chalcopyrite CdGeAs2, lithium substituting for cadmium, substitution level 1/8 | r²SCAN | lattice constant a 5.956 Å | lattice constant c 11.24 Å | mean distance from the doped site to its 4 nearest neighbours 2.503 Å | change in volume per atom -1.275 %
Ca4Pd2N (I4/mmm), neutral interstitial nitrogen, periodic cell with 35 atoms | HSE06 | density of states within about 0.4 eV of the Fermi level 0.301 states/eV per atom
In3Ga3P2Sb3As (P1) | GGA-PBEsol | energy of mixing from In3Ga3P2Sb4 and In3Ga3P2As4 in the C222 structure 6.181 meV/atom
WAlO4 (Cmmm), scandium substituting for tungsten, substitution level 1/4 | vdW-DF-cx | substitution energy -3.48 eV
PdAu2Zn2 (R-3m), (10-11) surface, 10.8 Å film | MS0 | work function 4.22 eV
(100)-oriented Cd4HgSSe4 surface (Imm2), 4.3-Å-thick slab | HISS | ionization potential 6.53 eV
Nb2Cr3Fe (R-3m), tantalum substituting for niobium, substitution level 1/8 | r²SCAN | density of states within about 0.4 eV of the Fermi level 0.794 states/eV per atom | spin polarisation near the Fermi level 23.04 % | net spin moment of the cell 13.7 μB | largest spin moment on one atom 2.504 μB
ZrAg4 (I4/m) | HSE06 | density of states within about 0.2 eV of the Fermi level 0.324 states/eV per atom
wurtzite InAs (P63mc) | GFN1-xTB (tight binding) | shear modulus (Hill average) 13.62 GPa | Young's modulus (Hill average) 37.66 GPa | elastic constant C11 71.33 GPa | elastic constant C12 46.87 GPa | elastic constant C13 38.00 GPa | elastic constant C33 91.07 GPa [lab value: InAs (F-43m): shear modulus 30.5 GPa (isotropic average), Young's modulus 74 GPa]
RuNiSi (Pnma) | GGA-PBEsol | energy of formation -0.58 eV per atom
fergusonite LaNbO4 (C2/c), Pb substituting for Nb, 1 in 4 | DD-PBE0 | calculated widest gap near the Fermi level 3.393 eV | calculated gap between filled and empty levels 0.680 eV | net spin moment of the cell 1 μB | largest spin moment on one atom 0.293 μB [lab value: undoped LaNbO4 (monoclinic fergusonite, C2/c): band gap 4.35 eV (powder, UV-vis diffuse reflectance)]
Pt3AgCu2Al2 (Pmmm), Cd substituting for Cu, 1 in 8 | PET-OMAD-S (machine-learned potential) | substitution energy 0.58 eV
SrPtAs, film, in (11-20) orientation,, thickness t ≈ 11 Å (ordered-cell indices) | MS1 | work function 3.68 eV
(100)-oriented Ta3Al2 surface (P4/mbm), 6.9-Å-thick slab | WC | calculated band gap 0.00 eV
HfZrN2 (Pmmn), tungsten substituting for hafnium, substitution level 1/8 | HSE12 | density of states within about 0.4 eV of the Fermi level 0.218 states/eV per atom
perovskite YGaO3, carbon substituting for oxygen (4-fold site), substitution level 1/24 | SCAN+rVV10 | calculated widest gap near the Fermi level 1.606 eV | calculated gap between filled and empty levels 1.606 eV